First-principles data

With SevenNet-0 (machine-learned potential), we obtain for a neutral vacant O site (site 3 of 3) in orthorhombic NbTi₃O₈ (Cmmm) (24-atom cell, from the pure elements) a formation enthalpy of 4.9 eV.
Calculations on hexagonal TiNbAlC (P-6m2) (under +0.5% of biaxial strain in the (0001) plane) with PBEsol yield a lattice parameter a of 3.065 Å and a c-axis length of 13.76 Å.
With r2SCAN+D4, we obtain for a 2D form of InSbSeTe₂ an EA of 4.9 eV.
Calculations on rocksalt LaTe (Fm-3m) with PBE yield a lattice parameter a of 6.488 Å. Experimentally, it has a = 6.41 Å (rock-salt).
With LAK, we obtain for a substitutional B impurity at the Si site (site 1 of 2) in monoclinic ordered Ge₀.₂₅Si₀.₇₅O₂ (C2) (1 in 6) a calculated width of the largest electronic gap close to E_F of 5.017 eV and a calculated energy of the lowest unoccupied state relative to the highest occupied state of 0.343 eV.
With LDA, we obtain for a 2D form of ordered Al₀.₅In₀.₂₅Ga₀.₂₅Te₀.₂₅Se₀.₇₅ (remark: doubtful) an E_vac − E_VBM of 5.9 eV.
Calculations on TaNb2N3 (Cm) with PBE yield a lattice parameter a of 10.72 Å, a b-axis length of 2.914 Å, a c-axis length of 8.734 Å and an angle β between the conventional lattice vectors a and c of 105.8 degrees.
Calculations on the (100) surface plane of β-MnO₂ (11.1 Å film) with PW91 (remark: not the ground state) yield a vacuum work function of 6.8 eV. When MnO2 (β, P42/mnm) is measured, the work function is 5.38 eV (pyrolytic, high vacuum after heat treatment).
Calculations on the (010) surface of GaAlS3 (Cc) (12.8 Å film) with PW91 yield an E_vac − E_VBM of 6.3 eV.
Calculations on a (010) film of Ta2O5 (about 13 Å thick) with PBE yield an EA of 4.6 eV.
Calculations on monoclinic ordered Sn₀.₂₅Ge₀.₂₅Si₀.₅O₂ (Pm) with WC yield an average electron effective mass of 0.33 mₑ.
Calculations on orthorhombic TaW₂Mo₂ (Fmm2) with PET-OMAD-S (machine-learned potential) yield a lowest zone-centre optic mode frequency (negative when imaginary) of 75.79 cm⁻¹.
With rev-vdW-DF2, we obtain for a 2D form of orthorhombic PbSnO₂ (Pmma) (1 layer) an EA of 2.4 eV.
With r2SCAN+rVV10, we obtain for a 2D form of rhombohedral SnSb₂Te₄ (R-3m) (1 layer) a calculated E_gap of 0.8 eV.
Calculations on the neutral H interstitial in monoclinic Na₂Cu₂TeO₆ (C2/m) (33-atom cell) with PBEsol yield a maximum host-atom displacement of 0.540 Å.
With PET-MAD-S 1.6 (machine-learned potential), we obtain for Al2B4P5N (Cm) a v_L (polycrystal) of 10.30 km s⁻¹, an isotropic aggregate V_S of 6.278 km s⁻¹ and a θ_D^el of 882.7 K.
Calculations on orthorhombic PbTiO₃ (Pmm2) (under +0.75% of biaxial strain in the (100) plane) with PBEsol yield a lattice parameter a of 3.848 Å, a b-axis length of 3.903 Å and a c-axis length of 4.241 Å.
With PBEsol, we obtain for a neutral vacant In site in tetragonal Pd₅InAs (P4/mmm) (28-atom cell) a density of electronic states g(E) within roughly 0.4 eV on either side of the Fermi level of 0.323 states/eV per atom.
With PBE, we obtain for a neutral Al vacancy (next to 9 Al and 3 Mo) in MoAl5 (P-1) (36-atom cell) a density of electronic states g(E) within roughly 0.4 eV on either side of the Fermi level of 0.219 states/eV per atom.
With LDA, we obtain for hexagonal BaAl₂P₂ (P6₃/mmc) a density of electronic states g(E) within roughly 0.4 eV on either side of the Fermi level of 0.118 states/eV per atom.
Calculations on NaCl with PBEsol yield an ε(0) of 6. Experimentally, NaCl (Fm-3m) has a static permittivity of 5.9.
With LAK, we obtain for orthorhombic ordered LaNi₂Si₁.₅Ge₀.₅ (Amm2) (remark: doubtful: it includes the strain energy of another functional's geometry) an E_mix (ref. LaNi₂Ge₂ and LaNi₂Si₂, both I4/mmm) of -1.402 meV per atom.
Calculations on hexagonal ZrSiC₂ (P6₃mc) with PBE (remark: without LO-TO splitting) yield a highest optical phonon frequency at Γ of 782 cm⁻¹.
With r²SCAN, we obtain for monoclinic InGa₂PAs₂ (Cm) a volume of 24 Å^3/atom.
Calculations on the (110) surface plane of tetragonal NbRu₂Al (P4/mmm) (8.8 Å film) with PET-OMAD-S (machine-learned potential) yield a γ_surf of 2.4 J m-2.
Calculations on the (110) surface plane of TiN (5.9 Å film) with r²SCAN yield a vacuum work function of 3.2 eV. Experiment gives TiN (Fm-3m) a work function of 3.75 eV.
With WC, we obtain for a thin film exposing the (111) face of NiTi₂ (about 10 Å thick, with Mo for the outermost Ti) a calculated E_gap of 0.0 eV.
Calculations on a 2D form of rhombohedral Bi₂SSeTe (R3m) (3 layers) with PBE+D3 (remark: doubtful) yield an EA of 5.6 eV.
With LDA, we obtain for a substitutional Si impurity at the Ge site (site 5 of 9) in monoclinic ordered Sn₀.₁Ge₀.₉ (Cm) (1 in 27) a density of electronic states g(E) within roughly 0.4 eV on either side of the Fermi level of 0.051 states/eV per atom.
Calculations on a substitutional Cl impurity at the O site in tetragonal scheelite BiVO₄ (6.25% Cl) with PBEsol (remark: doubtful: differences from other cells or methods may come from unequal k-meshes, smearings or other settings) yield a largest on-site spin moment of 0.598 Bohr magnetons.
Calculations on the (110) surface plane of γ-TiAl (8.0 Å film) with LDA (remark: doubtful: it includes the strain energy of another functional's geometry) yield a γ_surf of 1.9 J m-2.
Calculations on rhombohedral Pb₃SiGe₂Cl₁₈ (R32) with LDA yield a m_h* (harmonic average over directions) of 2.985 mₑ.